Computed values

## zinc blende aluminium nitride, (110) face, t<sub>film</sub> = 6.2 Å
SevenNet-l3i5+D3(BJ) (machine-learned potential) results
surface energy per unit area: 2.69 J m-2

## In4Se3S in Pmn21, sheet, 2 layers
r²SCAN+D4 results
electron effective mass: 0.19 m0

## tantalum(V) oxide in Pmmn, orthorhombic, (100) face, t<sub>film</sub> = 3.8 Å
DFT-PBEsol results
EA: 3.83 eV
expt.: Ta2O5 (phase not stated): electron affinity = 3.3 eV

## HfSn2Se6 in C2/m, sheet, 1 layer
DFT-PBEsol results
calculated minimum vertical band gap: 0.827 eV

## PtTe in R-3m, (10-11) surface, 6.8 Å film
PW91 results
remark: doubtful: it includes the strain energy of another functional's geometry
surface energy per unit area: 0.61 J m-2

## trilithium bismuthide in P6<sub>3</sub>/mmc, hexagonal, Se dopant on a Bi site, 1 out of 6
DFT (LDA) results
remark: doubtful: the moment doesn't fit the electron count, so bands are partly filled on this k-mesh
net spin magnetic moment per cell: 0.777 μ_B
max. atomic spin moment m<sub>s</sub>: 0.012 μ_B

## C3 Ge2 Si5 in Cm, monoclinic, neutral Si antisite on the C site (site 1 of 3), 30-atom supercell
DFT-PBE results
density of electronic states g(E) within roughly 0.4 eV on either side of the Fermi level: 0.131 states/eV per atom

## gamma-GaSe in R3m
HSE06@PBE results
calculated minimum vertical band gap: 1.703 eV
expt.: band gap = 2.01 eV (295 K, photoluminescence peak)

## Pb3S2Se in P-3m1, neutral Pb vacancy (next to 3 S and 3 Se), 24-atom cell, from the pure elements
DFT-PBEsol results
formation energy: 2.26 eV

## As3 Ga7 P1 Sb3 in P1, triclinic, Si dopant on a Ga site (site 4 of 7), 1 out of 14
DFT-PBE results
remark: doubtful
substitution energy: 0.86 eV

## Co2 Fe1 in P-3m1, trigonal, (0001) face, t<sub>film</sub> = 12.1 Å
DFT-PBEsol results
density of electronic states g(E) within roughly 0.2 eV on either side of the Fermi level: 1.291 states/eV per atom
spin polarization near the Fermi level: -59.25 %
max. atomic spin moment m<sub>s</sub>: 2.368 μ_B

## β-GaS in P63/mmc, sheet, 3 layers
rev-vdW-DF2 results
ionisation energy: 6.01 eV
expt.: GaS (P63/mmc): ionisation energy = 6.5 eV (ultraviolet photoemission in ultrahigh vacuum)

## Se1 Te1 W1 in P-6m2, hexagonal, neutral Se antisite on the W site (next to 6 Se), 24-atom supercell, referenced to the pure elements
PET-OMat-S+D3(BJ) (machine-learned potential) results
formation energy: 3.57 eV

## zinc metasilicate in C2/m, monoclinic, neutral interstitial O, 30-atom supercell
DFT (LDA) results
calculated largest E<sub>g</sub> near the Fermi energy: 2.684 eV
calculated energy of the lowest unoccupied state relative to the highest occupied state: 0.302 eV

## ordered Sc<sub>0.6</sub>In<sub>0.4</sub>N in C2/m, monoclinic
DFT-PBEsol results
static relative permittivity: 44.0

## wurtzite aluminum monophosphide, (11-20) face, t<sub>film</sub> = 11.7 Å
hybrid DFT (HSE06) results
EA: 3.65 eV

## LaB4C2 in Amm2, neutral B vacancy (8-fold site), 28-atom cell
vdW-DF-C09 results
remark: doubtful
density of electronic states g(E) within roughly 0.4 eV on either side of the Fermi level: 0.099 states/eV per atom

## aluminium hydride in Pnnm, orthorhombic, (100) face, t<sub>film</sub> = 8.1 Å
DFT-PBEsol results
EA: 2.99 eV

## Cd6 S3 Se1 Te2 in P3m1, trigonal, In dopant on a Cd site (site 6 of 6), 1 out of 18
DFT-PBEsol results
lattice constant a: 4.321 Å
per-atom volume change ΔV/V<sub>0</sub>: 1.038 %

## MgZn2O3 in P3m1, neutral O vacancy (site 5 of 6), 36-atom cell, from the pure elements
DFT (r2SCAN) results
formation energy: 4.21 eV

## C4 Nb1 Ti3 in Pmmm, orthorhombic
RPBE results
remark: doubtful: it includes the strain energy of another functional's geometry
formation energy per atom: -0.82 eV per atom

## Zr3VC4 in Pm-3m, Mo substituting for V, 1 in 4
PET-MAD-S 1.6 (machine-learned potential) results
substitution energy: 0.43 eV

## ordered NiGe<sub>0.5</sub>Si<sub>0.5</sub> in P2<sub>1</sub>/m, monoclinic, (010) face, t<sub>film</sub> = 10.1 Å
PW91 results
work function φ: 4.77 eV

## NaBH4 in P42/nmc, (001) surface, 8.7 Å film
DFT (LDA) results
calculated band gap: 5.96 eV